Formula	Space group	Case	Method	Remark	Result	measured
CoPdGe	P-62m	-	PBEsol+DMFT at 600 K with a fixed double counting	-	minimum of the magnetic-ion character at the VBM and at the CBM (DMFT, 0 if gapless or if the gap is set by a wide band) 0.00 %	-
magnesium aluminate	Pc, monoclinic	-	r²SCAN	-	total magnetic moment per atom 0.0 μB per atom	-
Ca2Bi2(PO4)3Cl	P1, triclinic	-	r²SCAN+rVV10	-	volume per atom 14 A^3/atom	-
wurtzite MgO	P63mc	-	r²SCAN	-	computed minimum direct energy gap 4.22 eV	MgO (Fm-3m): band gap 7.8 eV (direct)
Cr2GeTe3	P-3, trigonal	-	r²SCAN+rVV10	-	formation enthalpy -0.3 eV/atom	-
LiNiMnO4	Imma, orthorhombic	u: 13.0, double counting: following, bands: pbesol, kelvin: 600	PBEsol+DMFT at 600 K with U = 13 eV	-	minimum of the magnetic-ion character at the VBM and at the CBM (DMFT, 0 if gapless or if the gap is set by a wide band) 0.00 %	-
Be15Al4O21	P31m, trigonal	-	HSE	-	computed band gap E_g 8.9 eV	-
CuAs2	P21/c	-	r²SCAN	-	volume per atom 19 A^3/atom	-
Gd3In5O12	P-6m2, hexagonal	-	r²SCAN	-	volume per atom 15 A^3/atom	-
Rb2KI2	P3m1	-	rev-vdW-DF2	-	mass density 2.78 g cm⁻³; energy relative to competing phases 30 meV/atom; DOS(E_F) 0.21 per eV per atom	-
NaCoTaO4	P1, triclinic	-	r²SCAN+U	the magnetic order is undecided	total magnetic moment per atom 0.0 μB per atom	-
CrRu3Si4	R3, rhombohedral	-	r²SCAN	-	modulus of rigidity 122 GPa; Young's modulus E 309 GPa	-
PtV2Te3	R-3c	-	r²SCAN+rVV10	-	mass density 8.50 g cm⁻³; energy relative to competing phases 161 meV/atom; atomisation energy per atom 4.33 eV/atom; DOS(E_F) 0.24 per eV per atom	-
Mg3Sb4S9	C2/m	-	r²SCAN+rVV10	-	volume per atom 22 A^3/atom	-
zinc-blende VN	F-43m	-	r²SCAN	-	maximum atomic magnetic moment μ_max 0.99 Bohr magnetons; μ_0M_s 0.00 T; magnitude of the spin polarisation P at the Fermi energy 0.00 %; energy gain of the FM state over the most stable alternative spin configuration -9 meV per magnetic atom	-
Cu4Ti3O8	P2/m, monoclinic	-	r²SCAN	-	modulus of rigidity 40 GPa; Young's modulus E 109 GPa	-
CoIn2	P4/mmm, tetragonal	no spin	r²SCAN	-	volume per atom 19 A^3/atom	CoIn2 (Fddd): volume 18.46 Å³/atom (diffraction)
PbMgCd4O2(OH)6F4	Pm	-	r²SCAN+rVV10	-	modulus of rigidity 35 GPa; Young's modulus E 94 GPa	-
TiPd5Se	P4/mmm, tetragonal	-	r²SCAN	-	modulus of rigidity 46 GPa; Young's modulus E 125 GPa	-
Sn8W8Se41	P1, triclinic	no spin	r²SCAN+rVV10	-	volume per atom 25 A^3/atom	-
MnSi2B2O8	P-3c1, trigonal	-	r²SCAN+U	-	mass density 3.30 g cm⁻³; energy relative to competing phases 43 meV/atom	-
MnCo2Ir	P4/nmm	-	r²SCAN	-	maximum atomic magnetic moment μ_max 3.48 Bohr magnetons; μ_0M_s 0.00 T; magnitude of the spin polarisation P at the Fermi energy 0.00 %; energy gain of the FM state over the most stable alternative spin configuration -69 meV per magnetic atom	-
Mn2RhTe6	P-31m, trigonal	-	r²SCAN+rVV10	-	total magnetic moment per atom 0.0 μB per atom	-
CeTh2P2N2	R-3m	-	r²SCAN	-	modulus of rigidity 56 GPa; Young's modulus E 144 GPa	-